Calculated properties

A neutral indium vacancy (5-fold site) in a sheet of BiIn₃Te₆ (40-atom cell) was studied in DFT-HSE06 (remark: doubtful: the cells may differ in a second way, such as a distortion that only some of them made, so their differences needn't come from the stated change), where its computed widest gap near the Fermi level equals 0.981 eV. Si substituting for In in InAl3As4 (P3m1) (1 in 4) was studied in DFT-HSE06, where its computed widest gap near the Fermi level equals 1.443 eV and its computed gap between filled and empty levels equals 0.000 eV. Within DFT-HSE06, a neutral cesium vacancy in Cs₂MoCl₄I₂ (I4/mmm, tetragonal) (36-atom cell) (remark: doubtful) is found to have a computed widest gap near the Fermi level of 0.931 eV. A neutral silicon vacancy (4-fold site) in SnGe₂Si₃N₈ (Imm2, orthorhombic) (28-atom cell) was studied in DFT (LDA) (remark: doubtful: the cell, or its vacuum, may be too small for this result), where its computed widest gap near the Fermi level equals 1.522 eV and its computed gap between filled and empty levels equals 0.137 eV. A nanosheet of Nb₂WMo₂S₁₀ was studied in MS-PBEl, where its computed widest gap near the Fermi level equals 1.155 eV and its computed gap between filled and empty levels equals 0.000 eV. Fe substituting for Ga in wurtzite GaP (P63mc) (1 in 18) was studied in DD-PBE0 (remark: doubtful), where its computed widest gap near the Fermi level equals 0.739 eV. Measurements on GaP (P63mc) find a band gap of 2.19 eV (nanostructure, film, 10 K, photoluminescence excitation). Tl₂O₂ClBr (Pmm2, orthorhombic) was studied in DFT (LDA), where its computed widest gap near the Fermi level equals 0.725 eV and its computed gap between filled and empty levels equals 0.725 eV. Within MS-B86bl, strontium at the lead position in Rb₂ThPbS₄ (P2/m, monoclinic) (1 in 4) is found to have a computed widest gap near the Fermi level of 2.335 eV and a computed gap between filled and empty levels of 2.335 eV. Within DFT-HSE06, mercury at the cadmium position in Ag₂CdO₄ (C2/c, monoclinic) (1 in 4) is found to have a computed widest gap near the Fermi level of 2.100 eV and a computed gap between filled and empty levels of 2.100 eV. A neutral silicon vacancy in Cu₂In₂SiS₆ (Cc, monoclinic) (44-atom cell) was studied in DFT-HSE06, where its computed widest gap near the Fermi level equals 1.444 eV and its computed gap between filled and empty levels equals 0.000 eV. Within DFT-HSE06, In₃GaS₃Se₃ (R3, rhombohedral) is found to have a computed widest gap near the Fermi level of 0.363 eV and a computed gap between filled and empty levels of 0.363 eV. Within DFT-HSE06, As substituting for O (2-fold site) in ZnWO4 (P2/c) (1 in 16) (remark: doubtful: it relaxed to a cell whose proportions differ from the given one's by over 8%) is found to have a computed widest gap near the Fermi level of 1.957 eV, a computed gap between filled and empty levels of 1.957 eV, a net spin moment of the cell of 1 μB and a largest spin moment on one atom of 0.382 μB. Within DFT-r2SCAN, Cd₂SSe (P4̄m2, tetragonal) is found to have a computed widest gap near the Fermi level of 1.223 eV and a computed gap between filled and empty levels of 1.223 eV. Niobium at the strontium position (10-fold site) in Sr₃V₂O₈ (R3̄m, rhombohedral) (1 in 6) was studied in DFT-r2SCAN, where its computed widest gap near the Fermi level equals 1.938 eV and its computed gap between filled and empty levels equals 0.273 eV. As measured, undoped Sr3V2O8 (R-3m) has a band gap of 3.45 eV (powder, 295 K, UV-visible diffuse reflectance). Within DFT-HSE06, aluminum at the indium position in In₂Ga₅Sb₇ (P1, triclinic) (1 in 4) is found to have a computed widest gap near the Fermi level of 0.849 eV and a computed gap between filled and empty levels of 0.849 eV. Cs5AuAs2 (R-3m) was studied in DFT-HSE06, where its computed widest gap near the Fermi level equals 1.292 eV and its computed gap between filled and empty levels equals 1.292 eV. Ba₂MgSeO₆ (Fm3̄m, cubic) was studied in r2SCAN+D3(BJ), where its computed widest gap near the Fermi level equals 2.050 eV and its computed gap between filled and empty levels equals 1.595 eV. Within DFT-HSE06, silicon at the magnesium position in geikielite (MgTiO₃) (1 in 8) is found to have a computed widest gap near the Fermi level of 3.836 eV, a computed gap between filled and empty levels of 0.211 eV, a net spin moment of the cell of 2 μB and a largest spin moment on one atom of 0.373 μB. As measured, undoped MgTiO3 (geikielite, R-3) has a band gap of 3.7 eV. Silicon at the aluminum position (next to 1 As, 1 Ga and 2 P) in Ga₅Al₃P₅As₃ (P1, triclinic) (1 in 6) was studied in vdW-DF3-opt1, where its computed widest gap near the Fermi level equals 0.372 eV and its computed gap between filled and empty levels equals 0.000 eV. Bromine at the tellurium position in stannite Cu₂HgSiTe₄ (1 in 16) was studied in DFT-HSE06, where its computed widest gap near the Fermi level equals 0.748 eV and its computed gap between filled and empty levels equals 0.000 eV. Within vdW-DF-cx, NaLa₂FeO₆ (R3̄, rhombohedral) is found to have a computed widest gap near the Fermi level of 0.794 eV and a computed gap between filled and empty levels of 0.794 eV. Nickel at the iron position in LiFeW₂O₈ (C2/c, monoclinic) (1 in 4) was studied in DFT-HSE06 (remark: not the ground state; doubtful), where its computed widest gap near the Fermi level equals 1.875 eV. K2CaSn2S4 (C2/m) was studied in DFT-HSE06, where its computed widest gap near the Fermi level equals 1.675 eV and its computed gap between filled and empty levels equals 1.675 eV. Pd₃Zn₂O₈ (C2/m, monoclinic) was studied in DFT-HSE06, where its computed widest gap near the Fermi level equals 2.494 eV and its computed gap between filled and empty levels equals 2.494 eV.